Computed values

formula & space group & case & functional & result & observed \\
\hline
TiGeO4 & Pmn21 & - & GGA-PBE & volume 10.2 Å³/atom & - \\
InMo$_6$Se$_8$ Chevrel phase & - & - & GGA-PBEsol & volume 20.4 Å³/atom & - \\
AgBiH$_4$O$_4$ & No. 10 & - & PBE+D3(BJ) & theoretical band gap 1.11 eV & - \\
cubic perovskite HfO$_3$Pb & - & - & PET-MAD-S 1.6 (machine-learned potential) & volume 14.1 Å³/atom & HfO3Pb (Pbam): volume 14.12 Å³/atom (diffraction) \\
MgO$_2$Zn & No. 156 & (0001) biaxial strain, ε$_∥$ = +3%, ε$_⊥$ = 0 & WC & theoretical band gap 1.59 eV & Mg0.5Zn0.5O (alloy): band gap 4.5 eV (film, metastable solid solution) \\
Cu$_2$S$_3$Sc$_2$Se & No. 5 & ε = -3% along [100], all other strain components zero & CHGNet 0.3.0 (machine-learned potential) & energy relative to the unstrained cell 1.210 meV/atom; uniaxial stress, positive in tension -1.078 GPa & - \\
monoclinic Ba$_2$BiO$_6$Ta & - & - & GGA-PBE & theoretical smallest direct gap 2.468 eV & Ba2BiO6Ta (R-3): band gap 3.2 eV (film, 40 nm, optical absorption) \\
HfTi3O8 & Cmmm & -1.5% biaxial strain in the (100) plane & r²SCAN & lattice constant a 6.598 Å; lattice constant b 6.503 Å; lattice constant c 5.970 Å; density 5.835 g/cm³; mean distance to the nearest neighbour 1.950 Å; shortest distance from Ti to its first shell of neighbours 1.941 Å & - \\